First-principles data

Crystal & Space group & Method & Calculated E_gap [eV] & experiment \\
\hline
ordered GeTe0.75Se0.25 & P2/c, monoclinic & DFT-HSE06 & 0.59 & - \\
ordered NaTa0.5Nb0.5O2 & P-6m2, hexagonal & DFT-HSE06 & 2.05 & - \\
Al3 In2 Li1 S8 & R3m, rhombohedral & r2SCAN+rVV10 & 1.63 & - \\
ordered GeSe0.5S0.5 & R3m, rhombohedral & r2SCANh & 1.74 & GeSe0.5S0.5 (alloy, Pnma): band gap 1.38 eV (polarised absorption and photoreflectance) \\
RbKNaAlH2F4 & P42/mmc & DFT-HSE06 & 7.20 & - \\
TlCdAsSe3 & Pmn21 & DFT-HSE06 & 2.00 & - \\
LiAlSiS4 & I-4 & DFT-HSE06 & 4.45 & - \\
Cr2 Ni1 O6 Pt1 & R3, rhombohedral & r2SCAN+U & 2.19 & - \\
Al1 Ca1 Sc1 Si2 & Pnma, orthorhombic & DFT-r2SCAN & 0.00 & - \\
MgZn2BeS4 & I-42m & DFT-HSE06 & 4.23 & - \\
Cs1 Hf2 O6 Y1 & P2/m, monoclinic & r2SCAN0 & 5.57 & - \\
Ag2 N1 Pd1 V2 & P-3m1, trigonal & DFT-r2SCAN & 0.00 & - \\
Ge3 Na1 O1 & R-3m, rhombohedral & r2SCAN+rVV10 & 0.22 & - \\
MgZn3Ti4O12 & R3 & DFT-HSE06 & 4.66 & - \\
Ba2 O8 Si2 Ti1 & P4bm, tetragonal & DFT-r2SCAN & 4.38 & - \\
Ca4AcIr & I4/m & DFT-r2SCAN & 0.00 & - \\